Computed values

With r2SCAN0, we obtain for YScAlN3 (space group P3m1) a calculated bandgap of 2.33 eV. With PBE, we obtain for Co3Cu (space group #187) a calculated bandgap of 0.00 eV. Calculations on Zn2MgBr6 (space group P-3m1) with HSE06@PBE yield a calculated bandgap of 3.61 eV. With HSE03, we obtain for 1T-hafnium diselenide (space group #164) a calculated bandgap of 0.71 eV. Experiment gives it a band gap of 1.22 eV (CdI2-type layered hexagonal, single crystal, 300 K, optical absorption).